Computed values

1. Au2AgSb (space group P4/mmm): r²SCAN average DOS within approximately ±0.2 eV of the Fermi level 0.305 states/eV per atom, mean carrier speed at the Fermi energy 10.65 10⁵ m/s, elastic stiffness coefficient c11 127.1 GPa, elastic stiffness coefficient c12 85.87 GPa, elastic stiffness coefficient c13 101.8 GPa, elastic stiffness coefficient c33 133.8 GPa
2. Y2HfO5 (space group Cmcm), +1.2% biaxial strain in the (001) plane: PBE0@PBE calculated direct band gap 6.654 eV
3. rhombohedral C4 Si1 (space group R3m), [0001] axis strained uniaxially by -2.4%: GGA-PBEsol V/N 7.4 Å³/atom
4. orthorhombic Hf1 Nb3 O8 (space group Pmmm), [100] axis strained uniaxially by -1%: PET-OMAD-S (machine-learned potential) E(ε) − E(0) 0.831 meV per atom, uniaxial stress σ (positive in tension) -2.257 GPa
5. Ba3Fe2PbO9 (space group P-3m1): GGA-PBEsol (remark: not the ground state) average DOS within approximately ±0.4 eV of the Fermi level 0.287 states/eV per atom, spin polarization near the Fermi level -26.69 %, maximum local spin moment 2.811 μB
6. triclinic Al5 As1 Ga1 P5 (space group P1): r²SCAN calculated direct band gap 1.892 eV
7. Mg2Hf2Pt4SbAs3 (space group C2), -0.8% biaxial strain in the (001) plane: GGA-PBEsol V/N 19.3 Å³/atom
8. monoclinic Bi1 O2 (space group C2/c), +2% biaxial strain parallel to (001): PET-MAD-S 1.6 (machine-learned potential) V/N 14.5 Å³/atom [lab value: unstrained Bi1 O2 (C2/c): volume = 13.98 Å³/atom (diffraction)]